Formula & experiment & Theory & Theoretical bandgap energy [eV] \\
\hline
A15 Ti3Pt & band gap 0 eV (a metal, no gap) & HSE06 hybrid DFT & 0.0 \\